With OFR2, we obtain for rhodium at the cobalt position (Rh(Co)) (6-fold site) in Co2Al5 (space group P63/mmc) (on 1 of 8 sublattice sites) (remark: doubtful: it includes the strain energy of another functional's geometry) a ΔE_sub of -0.58 eV. Calculations on the (100) surface of UMn4P2 (space group P42/mnm) (10.4 Å film) with PBEsol (remark: doubtful: the cells may be in different spin or electronic states, so their differences needn't come from the stated change) yield a γ_surf of 2.83 J m⁻². With HSEsol, we obtain for a (100)-oriented BeZn3Se4 surface (space group I-42m) (8.3 Å thick film) an electron affinity χ of 4.78 eV. Calculations on titanium at the molybdenum position (Ti(Mo)) in 2H-MoTe2 (space group P63/mmc) (on 1 of 8 sublattice sites) with DSH yield a calculated width of the largest electronic gap close to E_F of 0.666 eV. In the lab, undoped MoTe2 (2H, P63/mmc) shows a band gap of 0.86 eV (300 K, near-infrared transmission in diamond anvil cell).